## rhombohedral CuPd2Si4 [No. 166]
r2SCAN results
formation energy per atom: -0.1 eV per atom

## stannite HgCu2GeS4 [No. 121]
HSE06 results
lattice thermal conductivity along the a axis at room temperature from the Boltzmann transport equation with HSE06: 2.57 W m-1 K-1
κ_lat along the b axis at room temperature from the phonon Boltzmann equation in HSE06: 2.57 W m-1 K-1
lattice thermal cond. κ_latt ∥ c (T = 300 K, HSE06, Boltzmann eq.): 1.51 W m-1 K-1
phonon MFP at 50% of cumulative κL at room temperature from the HSE06 Boltzmann transport equation: 92.5 nm
average lattice thermal conductivity without isotope scattering at room temperature from the Boltzmann transport equation using HSE06: 2.24 W m-1 K-1
4ph share of the total scattering rate of heat-carrying phonons at room temperature (HSE06 phonon BTE): 25.7 %

## alpha-quartz BeF2
r2SCAN+U results
shear modulus G: 25 GPa
Young modulus: 56 GPa

## tetragonal SnMn7N2 [No. 123]
r2SCAN results
B0: 103 GPa

## trigonal SrNa2O2 [No. 164]
r2SCAN results
shear modulus G: 44 GPa
Young modulus: 108 GPa

## Tl2Se3 [Cc]
HSE06 results
theoretical minimum direct band gap: 1.51 eV

## cubic FeN [No. 216], (111) slab
r2SCAN results
remark: may be polar
surface energy σ: 1.7 J m-2

## ZrSiO4 [I41/amd]
r2SCAN, of the electrons alone, at long wavelengths results
birefringence Δn: 0.052
refractive index: 1.969
observed: size of the birefringence 0.059 (zircon, at 589 nm), refractive index 1.97 (zircon, approximate mean index)

## tetragonal SnHgRb2Te4 [No. 121]
AMSET without the carriers' screening of phonons (r2SCAN's bands fitted to HSE06's, with spin-orbit coupling) results
AMSET-calculated hole mobility μh at 600 K: 5 cm² V⁻¹ s⁻¹
AMSET-calculated p-type power factor maximized over carrier concentration at 600 K: 5.6 μW/(cm K²)
AMSET thermopower at 600 K for 10¹⁹ cm⁻³ hole doping: 428 μV/K
ZT_max (p-type, T = 600 K, κph assumed): 0.28
AMSET hole mobility along the second-best axis at 600 K: 5 cm² V⁻¹ s⁻¹
Fröhlich scattering rate for holes in the pristine material at 600 K: 266.3 per ps

## rhombohedral InTe [No. 160]
an optimally tuned hybrid with spin-orbit coupling results
theoretical energy gap: 0.9 eV
observed: InTe (tetragonal TlSe-type, I4/mcm): band gap 0.4 eV (77 K, scanning tunnelling spectroscopy)

## rhombohedral NbHfC2 [No. 166]
r2SCAN results
electron-phonon resistivity at 300 K: 21 μΩ cm

## monoclinic MoRa5N5 [No. 12]
HSE06 results
theoretical minimum direct band gap: 0.42 eV

## monoclinic Zr4N5 [No. 12]
r2SCAN results
formation energy per atom: -1.8 eV per atom

## chalcopyrite LiGaTe2 [I-42d], (102) surface
r2SCAN+rVV10 results
surface energy σ: 0.5 J m-2

## ScInS3 [Fddd], (100) surface
r2SCAN results
surface energy σ: 0.4 J m-2

## Ti4C3Bi [R-3m]
r2SCAN results
ρ_calc: 6.91 g/cm3
energy above the convex hull of competing phases: 67 meV atom⁻¹
E_coh per atom: 6.26 eV per atom
total DOS at the Fermi energy: 0.47 per eV per atom